Simulation summary

Formula; Symmetry; Case; Functional; Result; observed
Hf2TiC3; P-3m1, #164; -; SevenNet-0 (machine-learned potential); volume 11.8 Å³/atom; -
ZrNbCN; P3m1, #156; -; r2SCAN; resistivity at 300 K 24.2 μΩ cm; -
ZnIn2; Fm-3m, #225; -; PBEsol; "density of states within about 0.2 eV of the Fermi level 0.350 states/eV per atom; shear modulus (Hill average) 13.14 GPa; Young's modulus (Hill average) 36.24 GPa; elastic constant C11 71.22 GPa; elastic constant C12 39.14 GPa; elastic constant C44 11.50 GPa"; -
rock-salt ScN; Fm-3m; at 1.5 GPa; r2SCAN; volume 11.3 Å³/atom; ScN (Fm-3m) at ambient pressure: volume = 11.39 Å³/atom (diffraction)